crystal; symmetry; case; theory; remark; result; measured
InGa3N2As2; Amm2; -; DFT (LDA); -; mean density of states in a window of roughly ±0.4 eV centred on E_F 0.164 states/eV per atom; -
SSeZr; P3m1; -; HSE06@PBE; -; computed electronic band gap 1.28 eV; SSeZr (alloy, P-3m1): band gap = 1.32 eV (optical absorption)
AlCNb2 MAX phase; P6_3/mmc; neutral V_{Nb}, relative to the pure elements, supercell of 32 atoms; DFT-PBEsol; -; formation energy 4.32 eV; -
AlGeY(100) surface; Cmcm; t_film = 4.1 Å; DFT-PBE; -; mean density of states in a window of roughly ±0.2 eV centred on E_F 0.425 states/eV per atom; -
AlGa2InSb4; Pmm2; neutral V_{Ga} (site 2 of 2), in-plane biaxial strain of -1.6%, (001)-oriented ({001} in the tetragonal setting), supercell size 32 atoms, elemental reference states; DFT-PBE; doubtful: it includes the strain energy of another functional's geometry; formation energy 1.39 eV; -
CuNi2(100) surface; I4/mmm; t_film = 4.9 Å; DFT-PBE; doubtful: it includes the strain energy of another functional's geometry; surface energy γ 2.50 J m-2; -
HfSe4Ti; C2/m; sheet, N = 2 layers; r²SCAN+D3(BJ); -; electron affinity 5.43 eV; -
Hf3S3Sb2; P-62m; -; MACE-MPA-0 (machine-learned potential); -; V/N 22.5 Å³ per atom; -
AgAlSSe(010) surface; Cc; t_film = 12.5 Å; PBE0@PBE; -; ionisation energy 6.95 eV; -
pyrite-type PdSe2(100) surface; -; t_film = 15.8 Å; DFT-PBEsol; -; surface energy γ 0.37 J m-2; -
CrB-type CaSi; Cmcm; -; DFT-PBEsol; -; "cell parameter a 4.483 Å; length of lattice vector b 10.66 Å; lattice parameter c 3.864 Å; density 2.453 g/cm³; average nearest-neighbour interatomic distance 2.741 Å; smallest interatomic separation 2.431 Å"; a = 4.59, b = 10.795, c = 3.91 Å (diffraction, on the paper's own axes), density = 2.32 g/cm³ (orthorhombic)
GeHfV; -; (001) film, approximately 7 Å thick, indexed in the ordered unit cell, with As on the outermost Ge sites; DFT-PBEsol; -; E_vac − E_F 2.90 eV; -